the study of a defect (r²SCAN, against HSE06's band edges) gives the S_{i} defect in Ga4GeSb2Se in I-42m a defect's formation energy in mid-gap, under the growth that favours it of 2.29 eV and an interstitial's formation energy in mid-gap, from its element of 0.76 eV.
DFT (r2SCAN) predicts that sodalite-type Sr4Al6O12Te has a volume of 18 Å³/atom.
r²SCAN+rVV10 gives Ge2As2Te5 in P-3m1 (remark: with spin-orbit coupling) an energy above competing phases of 34 meV/atom.
r²SCAN, against HSE06's band edges predicts that N on O's site in BaCa2O3 in P-3m1 has a defect's donor level, below the conduction-band bottom of 2.66 eV, a defect's acceptor level, above the valence-band top of 2.27 eV and a defect's deepest level, from the nearer band edge of 1.60 eV.
r²SCANh predicts that Ag2In2Te3Se in C2 has a volume of 32 Å³/atom.
r²SCAN+rVV10 predicts that Cu3VTe2Se2 in Cmm2 (remark: no self-trapped carrier was found) has a hole self-trapping energy of 0.00 eV.
DFT (r2SCAN) predicts that Cu2ZnSnTeSe3 in Cm has a shear modulus of 26 GPa and a Young's modulus of 68 GPa.
DFT (r2SCAN) gives GdNi2 in Fd-3m a volume of 15 Å³/atom.
DFT (r2SCAN) predicts that a (001)-oriented surface of CsCu4Se3 in P4/mmm has a surface energy of 0.3 J/m2.
DFT (r2SCAN) predicts that Hf5ZnSb3 in P63/mcm has a volume of 20 Å³/atom.
r²SCAN+U gives a (001)-oriented surface of LaY15Mo16O48 in Cm (remark: may be polar) a surface energy of 1.8 J/m2.
DFT (r2SCAN) gives 413 MAX phase AlTi4N3 (face: (0 0 1)) a surface energy of the lowest termination of (001) of 1.99 J/m² and a work function of the lowest termination of (001) of 4.05 eV.
DFT (r2SCAN) predicts that Ba2CuO2I in P21/m has a volume of 29 Å³/atom. Measurements on it find a volume of 28.10 Å³/atom (diffraction).
DFT (r2SCAN) predicts that a dilute As dopant in Ti5TaN6 in C2/m has a heat of solution of As on N's site of 3.52 eV, a heat of solution of As on N's site at saturation of 4.40 eV and a change of volume by one atom of As on N's site of 14.7 Å³.
the study of adsorption in HSE06 (starting from r²SCAN+rVV10's structures) gives a (11-20)-oriented surface of Cs4PbCl6 in R-3c an adsorption energy of CO by HSE06 of -0.08 eV.
DFT (r2SCAN) predicts that the (100) surface of CaSnSiO5 in C2/c has a semilocal electron affinity of 2.88 eV and a semilocal ionisation energy of 7.15 eV.
DFT (r2SCAN) gives cubic zirconium(IV) oxide in Fm-3m a density of 6.21 g/cm³, an energy above competing phases of 56 meV/atom and a cohesive energy of 7.46 eV/atom. Measurements on ZrO2 (Fm-3m) find a density of 6.09 g/cm³ (cubic, approximate). Measurements on ZrO2 (phase not stated) find a cohesive energy of 7.573 eV per atom (heats of formation).
hybrid DFT (HSE06) gives Ag2MgSiO4 in Pc a mass that the first step gives off as O2 of 4.8 %.
DFT (r2SCAN) predicts that CaFe2O4-type strontium indium oxide has an elongation of the equilibrium shape of 1.06, a flatness of the equilibrium shape of 1.05, a share of the equilibrium shape on its main form of face of 37 %, a mean surface energy of the equilibrium shape of 1.28 J/m², a formation energy of a 5 nm particle of -2.107 eV per atom and a sphericity of the equilibrium shape of 0.946.
hybrid DFT (HSE06) predicts that CdAlAsSe in R3m has a calculated least direct gap of 1.94 eV, a density of 4.78 g/cm³ and an energy above competing phases of 19 meV/atom.
RPBE gives a (100)-oriented surface of Sc4Ge3 in I-43d (remark: on the second side of (100), C next to Sc, H to Ge and Sc) a barrier to splitting gaseous CH4 in RPBE of 0.948 eV, a barrier to splitting adsorbed CH4 in RPBE of 1.11 eV, a transition-state energy for splitting CH4 in RPBE of 0.95 eV and an energy of CH4's fragments side by side in RPBE of 0.32 eV.
hybrid DFT (HSE06) predicts that tetrafluorogermane in I-43m has a calculated band gap of 7.8 eV.
hybrid DFT (HSE06) gives La7LuTi8Sb8O48 in P312 a volume of 13 Å³/atom.
DFT (r2SCAN) gives Heusler Fe2TiAl a surface energy of the lowest termination of the easiest face of 1.21 J/m².
DFT (r2SCAN) gives a (120)-oriented surface of βII-trilithium vanadate a surface energy of 0.6 J/m2.
r²SCAN+rVV10 predicts that a (010)-oriented surface of Sc3As2Se in Immm has a surface energy of 0.8 J/m2.
r²SCAN+rVV10 predicts that NiAs-type cobalt monoantimonide in P63/mmc has a volume of 17 Å³/atom. In the lab, it shows a volume of 17.03 Å³/atom (diffraction).
DFT (r2SCAN) gives a (20-1)-oriented surface of Zr3NiGe3 in C2/m (NSP calculation) a work function of 3.3 eV.
DFT (r2SCAN) gives Sr2Pd12Ga7 in P-6 a volume of 17 Å³/atom.
DFT (r2SCAN) predicts that Li2Sc2B2TeO10 in P21/c has a net magnetic moment of 0.0 μB/atom.
B3LYP predicts that Cu2Al2Se3S in C2 has a calculated least direct gap of 2.64 eV, a calculated band gap with spin-orbit coupling of 2.61 eV, a density of 4.25 g/cm³ and an energy above competing phases of 6 meV/atom.
r²SCAN+rVV10 predicts that a (0001)-oriented surface of LiTmTe2 in P-3m1 (terminated at a different atomic plane) (remark: may be polar) has a surface energy of 0.9 J/m2.